Simulation summary

With PBEsol, we obtain for NaRbZnS2 (No. 156) (remark: without LO-TO splitting) a maximum zone-center phonon frequency (no LO-TO splitting) of 292 cm⁻¹. With rev-vdW-DF2, we obtain for Zr2Se3Te (No. 156) (remark: without LO-TO splitting) a maximum zone-center phonon frequency (no LO-TO splitting) of 250 cm⁻¹. With PBEsol, we obtain for InGa3P3Sb (No. 156) (on the lattice of InGa3As3Sb) (remark: without LO-TO splitting) a maximum zone-center phonon frequency (no LO-TO splitting) of 326 cm⁻¹. Calculations on Mo4GaC2As (No. 187) with PET-OMAD-S (machine-learned potential) (remark: without LO-TO splitting) yield a maximum zone-center phonon frequency (no LO-TO splitting) of 616 cm⁻¹. Calculations on Cu2MnSiSe4 (No. 121) (-0.8% biaxial strain in the (001) plane) with SevenNet-0 (machine-learned potential) (remark: without LO-TO splitting) yield a maximum zone-center phonon frequency (no LO-TO splitting) of 362 cm⁻¹. With PET-OMat-S (machine-learned potential), we obtain for CaSeO4 (No. 31) (remark: without LO-TO splitting) a maximum zone-center phonon frequency (no LO-TO splitting) of 864 cm⁻¹. Calculations on GeSbTe3 (No. 11) with LDA (remark: without LO-TO splitting) yield a maximum zone-center phonon frequency (no LO-TO splitting) of 184 cm⁻¹. Calculations on Al6PAs4Sb (No. 156) with PET-OMAD-S (machine-learned potential) (remark: without LO-TO splitting) yield a maximum zone-center phonon frequency (no LO-TO splitting) of 412 cm⁻¹. With r²SCAN, we obtain for Sr2CN2F2 (No. 164) (remark: without LO-TO splitting) a maximum zone-center phonon frequency (no LO-TO splitting) of 2147 cm⁻¹. With MACE-MPA-0 (machine-learned potential), we obtain for AlHf4N4 (I4/m) (at 4 GPa) (remark: without LO-TO splitting) a maximum zone-center phonon frequency (no LO-TO splitting) of 467 cm⁻¹. Calculations on GeSi10C (No. 156) (+1.5% biaxial strain in the (11-20) plane) with SG4 (remark: without LO-TO splitting) yield a maximum zone-center phonon frequency (no LO-TO splitting) of 703 cm⁻¹. Calculations on Zr3SiC (No. 221) with r²SCAN (remark: without LO-TO splitting) yield a maximum zone-center phonon frequency (no LO-TO splitting) of 571 cm⁻¹. With PBEsol, we obtain for layered LiRhO2 (remark: without LO-TO splitting) a maximum zone-center phonon frequency (no LO-TO splitting) of 506 cm⁻¹. Calculations on Mg2GeO4 (Imma) with HISS (remark: without LO-TO splitting) yield a maximum zone-center phonon frequency (no LO-TO splitting) of 848 cm⁻¹. Experiment gives Mg2GeO4 (Fd-3m) a highest zone-centre phonon of 777 cm⁻¹ (powder, Raman). Calculations on Hf3GeO8 (No. 12) with PBEsol (remark: without LO-TO splitting) yield a maximum zone-center phonon frequency (no LO-TO splitting) of 792 cm⁻¹. With r²SCAN, we obtain for tetragonal HfO2 (+2% uniaxial strain along [110]) (remark: without LO-TO splitting) a maximum zone-center phonon frequency (no LO-TO splitting) of 661 cm⁻¹. Measurements on unstrained HfO2 (P21/c) find a highest zone-centre phonon of 773 cm⁻¹ (Raman scattering). Calculations on alpha-Ti (No. 194) (-0.5% uniaxial strain along [11-20]) with MEAM (force field) (remark: without LO-TO splitting) yield a maximum zone-center phonon frequency (no LO-TO splitting) of 257 cm⁻¹. With vdW-DF-cx, we obtain for 1T-NbSe2 (remark: without LO-TO splitting) a maximum zone-center phonon frequency (no LO-TO splitting) of 304 cm⁻¹. Calculations on 8H-SiC (P63mc) (+1% biaxial strain in the (0001) plane) with r²SCAN (remark: without LO-TO splitting) yield a maximum zone-center phonon frequency (no LO-TO splitting) of 954 cm⁻¹. In experiments on unstrained SiC (3C (zinc blende), F-43m), the highest zone-centre phonon is 797.5 cm⁻¹ (292 K, FTIR reflectance). Calculations on Mg3N2 (No. 194) with PBEsol (remark: without LO-TO splitting) yield a maximum zone-center phonon frequency (no LO-TO splitting) of 664 cm⁻¹. With r²SCAN, we obtain for LaPdCuZn (No. 160) (-1.2% biaxial strain in the (11-20) plane) (remark: without LO-TO splitting) a maximum zone-center phonon frequency (no LO-TO splitting) of 205 cm⁻¹. With HSE06, we obtain for In4SSe (C2/m) (remark: without LO-TO splitting) a maximum zone-center phonon frequency (no LO-TO splitting) of 168 cm⁻¹. Calculations on ZrTi2CuO (I4/mcm) with SevenNet-l3i5 (machine-learned potential) (remark: without LO-TO splitting) yield a maximum zone-center phonon frequency (no LO-TO splitting) of 441 cm⁻¹. With PBEsol, we obtain for CdIn4P4S (R3m) (remark: without LO-TO splitting) a maximum zone-center phonon frequency (no LO-TO splitting) of 326 cm⁻¹. With r²SCAN, we obtain for Cd5SSe3Te (No. 160) (+2.4% uniaxial strain along [11-20]) (remark: without LO-TO splitting) a maximum zone-center phonon frequency (no LO-TO splitting) of 273 cm⁻¹. Calculations on ScNbO4 (Cmc21) with HSEsol (remark: without LO-TO splitting) yield a maximum zone-center phonon frequency (no LO-TO splitting) of 987 cm⁻¹. Calculations on MgTiIrGa (F-43m) with PBEsol (remark: without LO-TO splitting) yield a maximum zone-center phonon frequency (no LO-TO splitting) of 341 cm⁻¹. Calculations on MgZn3TeSe3 (Pm) (on the lattice of CdZn3TeSe3) with HSE06 (remark: without LO-TO splitting) yield a maximum zone-center phonon frequency (no LO-TO splitting) of 292 cm⁻¹. With PET-OMat-S (machine-learned potential), we obtain for CaMgLa2 (No. 25) (remark: without LO-TO splitting) a maximum zone-center phonon frequency (no LO-TO splitting) of 170 cm⁻¹. Calculations on Mg2GeSiAs4 (No. 82) with SevenNet-l3i5 (machine-learned potential) (remark: without LO-TO splitting) yield a maximum zone-center phonon frequency (no LO-TO splitting) of 349 cm⁻¹. Calculations on NiAl4Pb (No. 123) with PBEsol (remark: without LO-TO splitting) yield a maximum zone-center phonon frequency (no LO-TO splitting) of 316 cm⁻¹. Calculations on LaAuGaAl2 (No. 44) with PBEsol (remark: without LO-TO splitting) yield a maximum zone-center phonon frequency (no LO-TO splitting) of 344 cm⁻¹.